Simulation summary

PET-OMAD-S (machine-learned potential) run on BaMgAg2V2O8 in P-3, +2.25% uniaxial strain along [1-100], other dimensions held (remark: without LO-TO splitting) finished: top zone-centre optical mode = 853 1/cm
PBEsol run on SrNbNO2 in P4mm, shear strain of +4.5% between the [100] and [001] directions (remark: without LO-TO splitting) finished: top zone-centre optical mode = 784 1/cm
r2SCAN+rVV10 run on Ge2MnSe4 in R-3m (remark: without LO-TO splitting) finished: top zone-centre optical mode = 259 1/cm
MACE-MPA-0 (machine-learned potential) run on Sr2N2Cl in C2/c, -1% biaxial strain parallel to (001) (remark: without LO-TO splitting) finished: top zone-centre optical mode = 1270 1/cm
PET-OMAD-S (machine-learned potential) run on NbTi3C2N2 in I4/mmm (remark: without LO-TO splitting) finished: top zone-centre optical mode = 671 1/cm
PET-OMat-S (machine-learned potential) run on RbZn4P2As in P4/mmm (remark: without LO-TO splitting) finished: top zone-centre optical mode = 301 1/cm
PBEsol run on beta-Si3N4, uniaxially strained by -2.25% along [11-20], zero transverse strain (remark: without LO-TO splitting) finished: top zone-centre optical mode = 1065 1/cm [experiment: unstrained Si3N4 (P63/m): highest zone-centre phonon 1047 cm⁻¹ (Raman)]
HSE06 run on NbRh in P4/mmm, shear strain of +3.6% between the [100] and [001] directions (remark: without LO-TO splitting) finished: top zone-centre optical mode = 227 1/cm
LDA+SOC run on Sr2PtH4 in I4/mmm, +1% biaxial strain parallel to (001) (remark: without LO-TO splitting) finished: top zone-centre optical mode = 2007 1/cm
MACE-MPA-0 (machine-learned potential) run on In3AlAsSb3 in Pm (remark: without LO-TO splitting) finished: top zone-centre optical mode = 300 1/cm
HSE06 run on B1 YN, +0.5% biaxial strain parallel to (001) (remark: without LO-TO splitting) finished: top zone-centre optical mode = 220 1/cm
PBEsol run on RbBrF2 in P63/mmc, +2% biaxial strain in the (0001) plane, other dimensions held (remark: without LO-TO splitting) finished: top zone-centre optical mode = 502 1/cm
r²SCAN run on PtSi in P4/nmm (remark: without LO-TO splitting) finished: top zone-centre optical mode = 392 1/cm
PET-OMat-S+D3(BJ) (machine-learned potential) run on P2S3 in Pnma (remark: without LO-TO splitting) finished: top zone-centre optical mode = 521 1/cm
SOGGA11 run on Cu2ZrBi2 in P-3m1 (remark: doubtful: it relaxed to a cell whose proportions differ from the given one's by over 8%; without LO-TO splitting) finished: top zone-centre optical mode = 196 1/cm
PBEsol run on SnGeSi6 in Pmm2, at 2 GPa (remark: without LO-TO splitting) finished: top zone-centre optical mode = 490 1/cm